DFT results

MoTiN2 (space group P-6m2, hexagonal) / MACE-MPA-0 (machine-learned potential) / compression modulus: 347 GPa
AuBiO3 (space group Ama2, orthorhombic) / SevenNet-l3i5 (machine-learned potential) / compression modulus: 60 GPa
AgInTe2 (space group P-4m2) / r2SCAN meta-GGA / compression modulus: 42 GPa [lab value: AgInTe2 (I-42d): bulk modulus 34.01 GPa (powder)]
Ba4F4BrClI2 (space group I4mm, tetragonal) / r2SCAN meta-GGA / compression modulus: 29 GPa
ordered Mg0.2Cd0.4Zn0.4Te (space group Imm2, orthorhombic) / DFT (PBEsol) / compression modulus: 43 GPa
ordered YSc2Al0.5Ga0.5N4 (space group Cmmm, orthorhombic) / DFT (PBEsol) / compression modulus: 197 GPa
Sn3SiGe2C6 (space group Cm, monoclinic) / PET-OMAD-S (machine-learned potential) / compression modulus: 153 GPa
Pt2CoFe9 (space group P2/m, monoclinic) / MACE-MPA-0 (machine-learned potential) / compression modulus: 207 GPa